We ran MACE-MPA-0 (machine-learned potential) on Mg2PtSn (Cmc21) and found that its bulk modulus K is 68 GPa.
When Cr3WTi2C6 (C2/m) (-1.5% uniaxial strain along [010]) is calculated with DFT-PBEsol, the near-Fermi-level density of states (DOS, window half-width ≈ 0.4 eV) is 0.636 states/eV per atom, the near-EF spin polarization is 26.55 %, the maximum atom-resolved spin moment is 0.943 μB, the strain energy Es is 3.056 meV/atom and the uniaxial stress σ (positive in tension) is -7.091 GPa.
We ran DFT (r2SCAN) on chromium titanium aluminium carbide (TiCr2AlC2) (P63/mmc) (uniaxial [0001] strain of +2%) and found that its magnetization M is 0.45 μ_B/atom.
We ran DFT-PBEsol on BeZnHgSe3 (Cm) and found that its direction-averaged hole mass mh (harmonic mean) is 0.225 m_0.
When Al2IrCrO8 (Cmmm) is calculated with DFT-PBEsol, the near-Fermi-level density of states (DOS, window half-width ≈ 0.4 eV) is 0.445 states/eV per atom, the near-EF spin polarization is 22.92 % and the maximum atom-resolved spin moment is 1.535 μB.
When Sc2HfIn (P4/mmm) is calculated with RPA@r2SCAN, the E_f is -0.24 eV/atom.
When TaO2 (I41/a) (+1.5% shear strain between [110] and [001]) is calculated with DFT (r2SCAN), the direction-averaged hole mass mh (harmonic mean) is 2.542 m_0, the strain energy Es is 0.861 meV/atom and the stress in shear is 1.556 GPa.
We ran hybrid DFT (HSE06) on Co7Ga (I4/mmm) (remark: doubtful) and found that its E_f is -0.20 eV/atom.
We ran DFT (LDA) on LiNaPb2Cl6 (R3) and found that its direction-averaged hole mass mh (harmonic mean) is 3.895 m_0.
We ran DFT-PBEsol on In2Ga5N7 (R3m) (remark: doubtful: the gap is so narrow that the bands may be inverted) and found that its electron effective mass m* is 0.07 m_0.
When ErTi2Ga4 (I4/mmm) is calculated with DFT-PBEsol, the a-axis lattice constant is 6.677 Å, the c-axis lattice parameter is 5.366 Å, the mass density is 7.522 g cm⁻³, the average nearest-neighbor distance ⟨dNN⟩ is 2.683 Å, the distance from erbium to the closest atom in its first coordination shell is 2.855 Å and the longest Er–neighbour distance in the first coordination sphere is 2.855 Å. Experimentally, ErTi2Ga4 (I4/mmm) has a = 6.706, c = 5.47 Å (diffraction) and a density of 7.32 g/cm³ (YbMo2Al4 type, X-ray density, powder diffraction).
When VCrB2 (Amm2) (ε_biax = +2.25% in the (001) plane) is calculated with DFT (r2SCAN), the average volume per atom is 8.9 A^3/atom.
We ran PET-OMat-S (machine-learned potential) on La4GeAsSe2 (P2/m) and found that its Voigt–Reuss–Hill shear modulus is 33.96 GPa, its isotropic Young's modulus in the Voigt–Reuss–Hill (VRH) scheme is 86.12 GPa, its Poisson's ratio from the Hill-averaged bulk and shear moduli is 0.268, its longitudinal wave velocity of the polycrystalline aggregate is 4.210 km/s, its polycrystalline transverse sound velocity is 2.370 km/s and its Debye temperature from elastic wave velocities is 253.9 K.
When C6H6N2O5 (P21/c) (pressurized to 1 GPa) is calculated with HSE06+D3, the a-axis lattice constant is 6.399 Å, the unit-cell edge length b is 8.047 Å, the c-axis lattice parameter is 15.22 Å, the mass density is 1.724 g cm⁻³, the average nearest-neighbor distance ⟨dNN⟩ is 1.134 Å and the distance from nitrogen to the closest atom in its first coordination shell is 1.044 Å.
When TiCu2Al (P4/mmm) is calculated with DFT-PBEsol (remark: without LO-TO splitting), the maximum zone-center phonon frequency (no LO-TO splitting) is 289 1/cm.
We ran hybrid DFT (HSE06) on Sr2Ca4SeTe5 (C2/m) and found that its computed band gap Eg is 2.38 eV.
We ran PET-OMAD-S (machine-learned potential) on NaHSe (P21/m) and found that its average volume per atom is 18.7 A^3/atom.
We ran hybrid DFT (HSE06) on Fe2GaSi (P4/mmm) and found that its computed band gap Eg is 0.00 eV.
We ran DFT-PBEsol on Sn2BiGaSe2S3 (Cm) and found that its median energy of optical transitions is 2.700 eV.
We ran r2SCAN+rVV10 on Mg2Y3Sn (P-3m1) (remark: doubtful: it includes the strain energy of another functional's geometry) and found that its E_f is -0.41 eV/atom.
We ran DFT-PBEsol on dicesium uranium hexabromide (Cs2UBr6) (Fm-3m) and found that its average volume per atom is 37.0 A^3/atom.
When rocksalt common salt (ε_biax = +1.5% in the (110) plane) is calculated with DFT-PBEsol, the electron effective mass m* is 0.39 m_0.
We ran hybrid DFT (HSE06) on Be2SnGePAs3 (P1) (pressurized to 1 GPa) and found that its electron effective mass m* is 0.32 m_0.
When LaCo2Zn2 (I4/mmm) (with the lattice vectors of LaPt2Zn2) is calculated with DFT (LDA), the magnetization M is 0.34 μ_B/atom.
When Nb8Re (I4/mmm) is calculated with hybrid DFT (HSE06), the near-Fermi-level density of states (DOS, window half-width ≈ 0.2 eV) is 0.946 states/eV per atom.
We ran evGW@r2SCAN on AgNCO (P21/m) (pressurized to 1.5 GPa) and found that its computed direct gap Eg,dir is 5.957 eV.
When Mg2Pb3S3Se2 (Imm2) (pressurized to 4 GPa) is calculated with DFT-PBEsol, the average volume per atom is 22.3 A^3/atom.
When TePCl (P3m1) is calculated with RPA@r2SCAN, the E_f is -0.14 eV/atom.
When Nb4InGaC2 (P-6m2) (ε_biax = -2.4% in the (0001) plane) is calculated with TM, the near-Fermi-level density of states (DOS, window half-width ≈ 0.2 eV) is 0.428 states/eV per atom.
When LaCuSb2O7Cl (P4/mmm) is calculated with PBEsol+DMFT, the computed band gap Eg is 0.00 eV.
When Nb2W4C3N3 (P3m1) is calculated with DFT (r2SCAN), the near-Fermi-level density of states (DOS, window half-width ≈ 0.4 eV) is 0.249 states/eV per atom, the Voigt–Reuss–Hill shear modulus is 227.0 GPa, the isotropic Young's modulus in the Voigt–Reuss–Hill (VRH) scheme is 563.5 GPa, the elastic stiffness c11 is 652.1 GPa, the elastic stiffness c12 is 230.2 GPa and the elastic stiffness c13 is 172.6 GPa.
We ran DFT-PBEsol on LaTa2Sn2 (I4/mmm) and found that its E_f is -0.27 eV/atom.